Simulation summary

Compound & Space group & System & Theory & Remark & Result & observed \\
\hline
Ge5P6Si & Cm, monoclinic & +1.2% uniaxial strain along [100] & PBE0@PBE & - & calculated smallest direct gap 1.518 eV & - \\
2H-Se2W & - & -1% uniaxial strain along [1-100] & PBE+D3(BJ) & - & calculated band gap 0.87 eV & unstrained Se2W (2H, P63/mmc): band gap 1.2 eV \\
Ag2Co2MgMn & P21/m, monoclinic & -2.25% uniaxial strain along [001] & PBEsol & - & density of states within about 0.4 eV of the Fermi level 0.947 states/eV per atom; spin polarisation near the Fermi level -20.14 %; largest spin moment on one atom 2.758 μB; energy relative to the unstrained cell 1.247 meV/atom; uniaxial stress, positive in tension -1.286 GPa & - \\
Sb4S3SeTe2 & - & sheet, +2% uniaxial strain along a shortest lattice vector & PBEsol & - & lattice constant a 4.095 Å; lattice constant b 6.903 Å; mean distance to the nearest neighbour 2.765 Å; height between the outermost atoms 6.895 Å; shortest distance from Se to its first shell of neighbours 2.771 Å; longest distance from Se to its first shell of neighbours 2.812 Å & - \\
vysotskite (PdS) & P42/m, tetragonal & at 3 GPa & r²SCAN & - & lattice constant a 6.421 Å; lattice constant c 6.591 Å; density 6.769 g/cm³; mean distance to the nearest neighbour 2.321 Å; shortest distance from S to its first shell of neighbours 2.315 Å; longest distance from S to its first shell of neighbours 2.347 Å & PdS (B34, P42/m) at ambient pressure: density 6.6 g/cm³; PdS (PdS type, tP16, P42/m) at ambient pressure: a = 6.429, c = 6.608 Å \\
GeSi & P21/m, monoclinic & -1.2% biaxial strain in the (001) plane & PBEsol & - & volume 21.1 Å³/atom & - \\
O4TiV & P21/m, monoclinic & -1.5% biaxial strain in the (100) plane & PBE & - & largest spin moment on one atom 0.930 μB; energy relative to the unstrained cell 3.976 meV/atom; mean in-plane stress, positive in tension -2.462 GPa & - \\
CN4Nb3V2 & Amm2, orthorhombic & - & PET-MAD-S 1.6 (machine-learned potential) & without LO-TO splitting & top optical phonon 639 cm-1 & - \\
PdSe & P63/mmc & - & PBEsol & - & bulk modulus 132 GPa & - \\
MgTiO3 & C2/m & +3% biaxial strain in the (001) plane & revTPSS & - & hole mass (harmonic mean over directions) 3.083 m_e & - \\
Hg2O3Te & Pma2, orthorhombic & at 2 GPa & PBE+D3(BJ) & - & volume 17.8 Å³/atom & Hg2O3Te (Pma2) at ambient pressure: volume 19.69 Å³/atom (diffraction) \\
HfO4Zr & P-4m2, tetragonal & +1.6% uniaxial strain along [110] & PBEsol & - & volume 11.1 Å³/atom & - \\
Y4InN5 & R-3m & - & MACE-MPA-0 (machine-learned potential) & - & elastic constant C44 88.20 GPa; Poisson's ratio (Hill average) 0.238; longitudinal speed of sound in a polycrystal 6.790 km/s; transverse speed of sound in a polycrystal 3.982 km/s; elastic Debye temperature 539.3 K & - \\
cubic perovskite CsF3Pb & - & - & LDA & doubtful: it includes the strain energy of another functional's geometry & energy of formation -2.66 eV/atom & - \\
CaCl6Pd & R-3, rhombohedral & - & RPBE & - & volume 26.1 Å³/atom & - \\
Ga4Ge & R-3m, rhombohedral & - & PBE & doubtful: it includes the strain energy of another functional's geometry & energy of formation 0.14 eV/atom & - \\
Al2GaIn3P6 & P3m1, trigonal & - & LDA & - & calculated smallest direct gap 0.752 eV & - \\
Li7NbO6 & R3, rhombohedral & - & PBEsol & - & lattice constant a 5.521 Å; lattice constant c 14.54 Å; density 3.084 g/cm³; mean distance to the nearest neighbour 1.919 Å & - \\
O6PbSrTi2 & I-42m, tetragonal & - & PBE & doubtful & hole mass (harmonic mean over directions) 1.749 m_e & - \\
FeMnNi2P2 & Pmn21, orthorhombic & -2% uniaxial strain along [100] & PBE & - & longest distance from Mn to its first shell of neighbours 2.373 Å; mean transverse strain 0.800 % & - \\
GeO4Ti & Cmmm, orthorhombic & - & HSE06 & - & calculated smallest direct gap 2.591 eV & - \\
GeO4Si & P21212, orthorhombic & - & GW (G₀W₀@PBE) & - & calculated band gap 5.74 eV & - \\
CdO4Se & Cmcm, orthorhombic & - & CHGNet 0.3.0 (machine-learned potential) & - & volume 15.2 Å³/atom & - \\
C2HfSi & P3m1, trigonal & - & PBE & - & mean electron mass 0.34 m_e & - \\